First-principles data

- InZrSb₂ (Amm2), Hᵢ (q = 0), 24-atom cell, from the pure elements: PET-OMat-S (machine-learned potential) formation energy E_f 0.62 eV
- Pt₃Ti₂ZrSi₃ (P3m1): WC calculated band gap Eg 1.03 eV
- SnSr₂O₄ (P4₂/ncm), C_{O} (site 1 of 3), 1 in 16: r2SCAN+rVV10 calculated max. energy gap near EF 1.005 eV, calculated E_gap (HOMO-LUMO) 1.005 eV; vs observed: undoped SnSr2O4 (Cmce): optical gap 4.6 eV (roughly, at an unstated temperature, by optical absorption)
- Cu₂Pt (P3̄m1), (112̄0) facet, 6.7 Å film: r2SCAN+SOC electronic DOS in a window of about ±0.2 eV centered on the Fermi energy 0.498 states/eV per atom
- AlPtTa (F4̄3m), (110) facet, 14.9 Å film: PET-OMat-S (machine-learned potential) specific surface energy 2.21 J m⁻²
- Ti₂Si₂MoC₅ (R3m), Ti_{Si} (q = 0) (site 2 of 2), 40-atom cell: mBEEF electronic DOS in a window of about ±0.4 eV centered on the Fermi energy 0.297 states/eV per atom
- Pd₆YCa (P4/mmm), Va_{Pd} (q = 0) (next to 2 Ca, 8 Pd and 2 Y), 32-atom cell, from the pure elements: PET-OMAD-S (machine-learned potential) formation energy E_f 1.22 eV
- AgPt (P4/nmm), (110) facet, 7.9 Å film: CHGNet 0.3.0 (machine-learned potential) specific surface energy 0.80 J m⁻²
- Pb₂FeLiO₆ (C2/c): hybrid DFT (HSE06) (remark: not the ground state; doubtful: it includes the strain energy of another functional's geometry) ΔHf -1.13 eV atom⁻¹
- InSbO₂ (R3̄m): hybrid DFT (HSE06) calculated band gap Eg 0.00 eV
- beta-BeO, Au_{Be}, 1 in 32: DFT-PBEsol net spin magnetic moment per cell 1 μB, maximum spin magnetic moment on a single atom 0.418 μB
- V₅Ti (Cmmm): r2SCAN+D3(BJ)-ATM volume 13.7 Å^3/atom
- LaSb₂ (P4/nmm), (100) facet, 9.0 Å film: DFT-PBEsol specific surface energy 0.66 J m⁻²
- Al₃CuPd₂ (P3̄m1), Pd_{Cu} (q = 0), 36-atom cell, from the pure elements: DFT (r2SCAN) (remark: doubtful: it includes the strain energy of another functional's geometry) formation energy E_f -1.35 eV
- ZrHfS₂Se₂ (C2/m), 2D form, 1 layer: optB88-vdW reciprocal of the direction-averaged inverse hole effective mass 0.217 mₑ
- VNbHf₂N₄ (Cm), (010) facet, 4.7 Å film: optPBE-vdW electronic DOS in a window of about ±0.2 eV centered on the Fermi energy 0.579 states/eV per atom
- AuPt₂Ba₆ (P3̄1m), Va_{Pt} (q = 0), 27-atom cell, from the pure elements: PET-OMat-S (machine-learned potential) formation energy E_f 1.80 eV
- ZnMn₂C (R3m): DFT-PBEsol ΔHf -0.09 eV atom⁻¹
- Li₃ClI₂ (Imm2), Br_{I}, 1 in 10: DFT (r2SCAN) calculated max. energy gap near EF 4.796 eV, calculated E_gap (HOMO-LUMO) 4.796 eV
- Ag₃Br₂Cl₂ (P1̄): DFT (LDA) electronic DOS in a window of about ±0.2 eV centered on the Fermi energy 0.313 states/eV per atom
- Al₃AgNi₂ (P4/mmm): hybrid DFT (HSE06) (remark: doubtful: it includes the strain energy of another functional's geometry) ΔHf -0.50 eV atom⁻¹
- TaYN₂ (Pnma), (010) facet, 8.0 Å film: HSE12s+SOC work function 3.49 eV
- Ir₂Ca₃Si₄ (C2/m), Ir_{Si} (q = 0) (next to 3 Ir), 27-atom cell: DFT (r2SCAN) mean outward displacement of first-shell atoms from the defect site -0.038 Å, largest displacement of a host atom 0.225 Å
- orthorhombic InS (Pnnm), Ag substituting for S, 1 in 16: DFT-PBEsol (remark: doubtful) calculated E_gap (HOMO-LUMO) 0.000 eV